Simulation summary

When Sc2S [P4/nmm, #129] (+0.75% (100) biaxial strain) is calculated with WC, the density of states N(E) averaged over approximately E_F ± 0.2 eV is 0.828 states/eV per atom.

When BaIn2Se2Te2 [Cccm] is calculated with vdW-DF3-opt1, the volume is 34.1 Å³/atom.

When CaMnBr4Cl2 [C2, #5] is calculated with DD-r2SCANH, the theoretical band gap E_g is 1.48 eV.

We ran DFT-r2SCAN on RbAuSe2 [P4/mbm, #127] and found that its mean high-frequency relative permittivity is 6.702 and its zero-frequency electronic refractive index (directional average) is 2.589.

We ran DFT-HSE06 on cubic BaZrO3 and found that its theoretical band gap E_g is 4.69 eV. When BaZrO3 (Pm-3m) is measured, the band gap is 5.3 eV (cubic perovskite).

When HfPtPdCu [I-4m2, #119] is calculated with DFT-PBEsol, the lattice parameter along the a axis is 3.957 Å, the unit-cell edge length c is 7.712 Å, the calculated density is 14.95 g/cm^3 and the average nearest-neighbor distance is 2.763 Å.

We ran DFT-PBEsol on MgNiP [P-6m2] and found that its volume is 14.6 Å³/atom.

We ran DFT-r2SCAN on ScCo2Sn [Fm-3m] and found that its density of states N(E) averaged over approximately E_F ± 0.2 eV is 0.439 states/eV per atom, its mean Fermi velocity ⟨v_F⟩ is 4.177 10⁵ m/s, its electron spin polarization in an energy window around E_F is 21.80 % and its maximum site-projected spin moment is 0.891 Bohr magnetons. When it is measured, the ordered moment is 0.55 μB (for Co, magnetization at 5 K).